formula & symmetry & system & functional & volume per atom [Å³/atom] & measured \\
\hline
CHF$_{3}$ & P6$_{3}$ & pressurized to 8 GPa & rVV10 & 8.6 & - \\
Mg$_{4}$S$_{2}$I$_{3}$Br & Cm & - & PET-OMat-S+D3(BJ) (machine-learned potential) & 25.3 & - \\
Ta3Sn & Pm-3n & -2% biaxial strain in the (110) plane & DFT (PBEsol) & 18.0 & unstrained Ta3Sn (Pm-3n): volume 18.36 Å³/atom (diffraction) \\
In$_{4}$Pt$_{2}$LuY & Amm2 & - & HSE06 hybrid DFT & 21.7 & - \\
ordered Zr$_{1.5}$Ti$_{1.5}$Ir & R32 & - & MACE-MPA-0 (machine-learned potential) & 18.1 & - \\
PbCdMg$_{3}$O$_{6}$ & R3m & - & r2SCAN meta-GGA & 13.7 & - \\
Ca$_{2}$GeO$_{4}$ (calcium orthogermanate) & I4/mmm & pressurized to 16 GPa & r2SCAN meta-GGA & 10.8 & Ca2GeO4 (Pnma) at ambient pressure: volume 14.46 Å³/atom (295 K, diffraction) \\
CeAs5 & P21/m & at 4.5 GPa & PET-OMat-S (machine-learned potential) & 21.4 & - \\
PdCoSrO$_{6}$ & P312 & - & CHGNet 0.3.0 (machine-learned potential) & 13.5 & - \\
Sc$_{6}$As$_{4}$TeS & C2/m & ε_[001] = -1%, uniaxial & r2SCAN meta-GGA & 20.7 & - \\
ZnCd$_{4}$STe$_{4}$ & R3m & - & r2SCAN meta-GGA & 31.8 & - \\
In$_{2}$STe$_{2}$ & R$\bar{3}$m & - & vdW-DF2 & 33.1 & - \\
triclinic copper tungstate & - & pressurized to 1.5 GPa & DFT (PBEsol) & 10.8 & CuWO4 (P-1) at ambient pressure: volume 11.10 Å³/atom (diffraction) \\
Zr$_{2}$HfS$_{3}$Te$_{3}$ & Cm & (001)-plane biaxial strain: +1.2% & r2SCAN+D3(BJ) & 27.4 & - \\
CdNa$_{2}$Br$_{4}$ & Cmmm & - & SevenNet-l3i5 (machine-learned potential) & 30.9 & - \\
C3H6O & P21/c & at 6 GPa & MACE-MPA-0+D3(BJ) (machine-learned potential) & 7.4 & C3H6O (P21/c) at ambient pressure: volume 8.91 Å³/atom (100 K, diffraction) \\